Compound	Space group	Case	Method	Remark	Result	observed
Co₇Mn	Im-3m, cubic	-	r²SCAN	-	K_0 192 GPa	-
Ta₂BiLaCa₄O₁₂	P2₁, monoclinic	-	r²SCAN	-	ρ_calc 6.50 g/cm³; formation energy with respect to competing phases 14 meV per atom; atomization energy per atom 6.36 eV atom⁻¹	-
Pt₅P₅HS₅Cl₂	Cc, monoclinic	(010) surface	r²SCAN	-	surface energy 0.92 J m-2	-
TaTi₂MgLiC₂O₃	P3m1, trigonal	-	r²SCAN	-	net spin moment 0.00 μB per atom	-
GaGe8As	R3m	-	r²SCAN	-	volume per atom 22.9 Å^3/atom	-
BiBaO₂Br	Pnma, orthorhombic	-	r2SCAN+rVV10	-	ρ_calc 6.75 g/cm³; formation energy with respect to competing phases 18 meV per atom; atomization energy per atom 4.56 eV atom⁻¹	-
AgCuHgSnTe4	I-4	(213) surface	r2SCAN+rVV10	-	surface energy 0.45 J m-2	-
BeTiGe	P6₃/mmc, hexagonal	-	r²SCAN	-	K_0 133 GPa	-
MgSiTe₅	I-4, tetragonal	-	r2SCAN+rVV10 with independent particles and HSE06's gap, where absorption reaches 1 per μm	by direct transitions alone, 0.09 eV above the indirect gap	photon energy at which the absorption coefficient reaches 1 μm⁻¹ 1.83 eV	-
GaSiPN₄	R-3, rhombohedral	(0001) surface	r²SCAN	-	surface energy 2.03 J m-2	-
TaOCl₃	P4₂/mnm, tetragonal	element: O	BSE on r2SCAN	-	redshift of the first oxygen K-edge peak from the conduction band onset by the Bethe-Salpeter equation 0.9 eV; oxygen K-edge XANES linear dichroic signal 4.09 Mb	-
TlBi2Te3	P-3m1	-	r2SCAN+rVV10	-	calculated electronic band gap 0.00 eV	-
Zn2SnSiN4	Pc	-	HSE	-	calculated electronic band gap 2.89 eV	-
Co₃ZnS₄	P-4m2, tetragonal	-	r²SCAN	-	shear modulus G 36 GPa; Young's modulus E 92 GPa	-
CdGa4ON4	R3m	no spin	r²SCAN	-	E_f -0.70 eV atom⁻¹	-
Ti₄Cu₃Li₂Na₃O₁₂	P-1, triclinic	-	r2SCAN+U	-	net spin moment 0.00 μB per atom	-
CuBaRb₂	P-3m1, trigonal	spin-orbit: if heavy	linear response in r2SCAN	-	r2SCAN electron-phonon coupling constant λ including any spin-orbit correction 0.19	-
AlZnSbTe	R3m, rhombohedral	-	Boltzmann equation in r2SCAN+rVV10	-	coherence fraction κ_C/(κ_P + κ_C) at 300 K from r2SCAN BTE calculations 0.28 %; κ_L,max/κ_L,min at 300 K (r2SCAN, BTE) 1.08; minimum principal component of κ_ph(300 K) from the BTE at the r²SCAN level 15.71 W/m-K; r2SCAN Boltzmann-equation mean phonon linewidth relative to frequency at 300 K 0.66 %; r2SCAN BTE lattice thermal conductivity at 300 K, averaged over x, y and z 16.50 W/m-K	-
alpha-germanium monoselenide	-	(100) surface	r2SCAN+D4	-	surface energy 0.22 J m-2	-
K₅O	Pmmn, orthorhombic	(001) surface	r²SCAN	-	surface energy 0.10 J m-2	-
NbTaScCaO₃N₃	R3, rhombohedral	-	HSE06, of the electrons alone, at long wavelengths	-	Δn 0.279; optical index n 2.538	-
tungsten disilicide (WSi₂)	P6₂22, hexagonal	treated as non-magnetic	r²SCAN	-	volume per atom 13.4 Å^3/atom	WSi2 (I4/mmm): volume = 13.48 Å³/atom (diffraction)
PdLiF₅	C2/c, monoclinic	(010) surface	r²SCAN	-	surface energy 0.29 J m-2	-
ScYSe₂	R3m, rhombohedral	-	anisotropic Eliashberg theory in r2SCAN	-	anisotropic Eliashberg T_c (r2SCAN, with any spin-orbit correction) 0.0 K	-